{"compound": "Cd4ZnTe5", "space_group": "I-4", "measured": "Cd4ZnTe5 (alloy, F-43m): band gap 1.57 eV (300 K, optical transmission cut-on)", "method": "DD-PBE0+SOC", "calculated widest gap near the Fermi level [eV]": 1.319, "calculated gap between filled and empty levels [eV]": 1.319}
{"compound": "ZrPtGa2 (001) surface", "space_group": "Pnma", "system": "9.8 Å thin film", "method": "vdW-DF3-opt2", "work function [eV]": 4.16}
{"compound": "HfTaCN (11-20) surface", "space_group": "P3m1", "system": "9.3 Å thin film", "method": "r²SCAN", "density of states within about 0.2 eV of the Fermi level [states/eV per atom]": 0.423}
{"compound": "Zr3TaSi2", "space_group": "Fmm2", "system": "neutral Si vacancy defect, 36-atom host supercell", "method": "r²SCAN", "density of states within about 0.4 eV of the Fermi level [states/eV per atom]": 0.500}
{"compound": "Hf4GePN2 (11-20) surface", "space_group": "P-6m2", "system": "4.9 Å thin film", "method": "v2-sregTM", "calculated band gap [eV]": 0.00}
{"compound": "CdZn4O5", "space_group": "Imm2", "system": "As substituting for O (next to 2 Cd and 2 Zn), 1 in 15", "method": "DFT-LDA", "remark": "doubtful", "net spin moment of the cell [μB]": 0.002, "largest spin moment on one atom [μB]": 0.000}
{"compound": "BaMgPt2Al", "space_group": "I-4m2", "method": "rVV10", "density of states within about 0.2 eV of the Fermi level [states/eV per atom]": 0.453}
{"compound": "RuRh2Pt6", "space_group": "C2/m", "system": "neutral Pt vacancy defect (next to 6 Pt, 5 Rh and 1 Ru), 36-atom cell, μi = μi(pure element)", "method": "PET-OMAD-S (machine-learned potential)", "defect formation energy [eV]": 1.48}
{"compound": "CdHg4Te5 (100) surface", "space_group": "Imm2", "system": "9.2 Å thin film", "method": "GGA-PBEsol", "ionization potential [eV]": 4.95}
{"compound": "ScPtIn2", "space_group": "I4/mmm", "method": "GGA-PBEsol", "remark": "doubtful", "density of states within about 0.2 eV of the Fermi level [states/eV per atom]": 0.522}
{"compound": "CaHgBr2 (11-20) surface", "space_group": "R-3m", "system": "10.4 Å thin film", "method": "HSE", "electron affinity [eV]": 2.13}
{"compound": "wurtzite-stannite Cu2CdGeSe4 (010) surface", "system": "13.7 Å thin film", "method": "PBEsol+D3(BJ)", "electron affinity [eV]": 4.64}